First-principles data

* Al<sub>2</sub>CO (aluminum monoxycarbide) [R-3m, rhombohedral]: evGW0@PBEsol calculated minimum direct band gap 2.023 eV
* Al<sub>3</sub>GaP<sub>2</sub>As<sub>2</sub> [Amm2, orthorhombic]: DFT (r2SCAN) calculated minimum direct band gap 1.819 eV
* Fr<sub>2</sub>RbH<sub>3</sub> [I4/mmm, tetragonal], -2% biaxial strain parallel to (100): hybrid DFT (HSE06) calculated minimum direct band gap 3.025 eV
* MgIn2Te4 [I4/m]: DFT (PBEsol) calculated minimum direct band gap 0.834 eV
* LaSeO3F [P-1], -3% uniaxial strain along [001]: r2SCAN+D4 calculated minimum direct band gap 5.068 eV
* TeO<sub>2</sub> (tellurium dioxide) [Fdd2, orthorhombic], [100], [010] shear strain component = +4.5%: DFT (PBEsol) (remark: doubtful: it relaxed to a cell whose proportions differ from the given one's by over 8%) calculated minimum direct band gap 3.594 eV; vs observed: unstrained TeO2 (alpha-TeO2 (paratellurite), P41212): smallest direct gap 3.79 eV (powder, diffuse reflectance spectroscopy)
* SbAlO<sub>3</sub> [Pm-3m, cubic]: DFT (PBEsol) calculated minimum direct band gap 1.093 eV
* HfZrO<sub>4</sub> (HZO) [P-4m2, tetragonal], [001], [110] shear strain component = +4.5%: hybrid DFT (HSE06) calculated minimum direct band gap 6.074 eV
* In<sub>4</sub>Al<sub>2</sub>P<sub>3</sub>Sb<sub>3</sub> [P3m1, trigonal]: hybrid DFT (HSE06) calculated minimum direct band gap 0.170 eV
* Mg3AlGaSe6 [R3m], +3% uniaxial strain along [1-100], other dimensions held: HSE06+D3(BJ) calculated minimum direct band gap 0.467 eV
* SrCuSeF [P4/nmm, tetragonal], in the unit cell of SrCuSF: AM05 calculated minimum direct band gap 1.842 eV; vs observed: SrCuSeF (P4/nmm): band gap 2.8 eV (film, UV-vis-NIR optical transmission)
* BaRu<sub>2</sub>S<sub>4</sub>O<sub>2</sub> [C2, monoclinic]: hybrid DFT (HSE06) (remark: doubtful) calculated minimum direct band gap 0.542 eV
* Sr<sub>4</sub>SSe<sub>3</sub> [P4/mmm, tetragonal]: evGW0@PBEsol calculated minimum direct band gap 3.827 eV
* InAlN<sub>2</sub> [R3m, rhombohedral], +3% biaxial strain parallel to (10-10): DFT (LDA) calculated minimum direct band gap 0.499 eV; vs observed: Al0.5In0.5N (alloy, wurtzite, P63mc): optical gap 2.56 eV (film, sputtered on sapphire, degenerate n-type 10^20-10^21 cm-3, Burstein-Moss shifted)
* calcium metagermanate perovskite [Pnma, orthorhombic], -0.5% uniaxial strain parallel to [001]: DFT (r2SCAN) calculated minimum direct band gap 2.999 eV
* ZrSe<sub>2</sub> (zirconium diselenide) [R-3m, rhombohedral], in the unit cell of ZrS<sub>2</sub>: r2SCAN+D3(BJ) (remark: doubtful: the gap is so narrow that the bands may be crossed or inverted) calculated minimum direct band gap 1.041 eV; vs observed: unstrained ZrSe2 (P-3m1): smallest direct gap 1.61 eV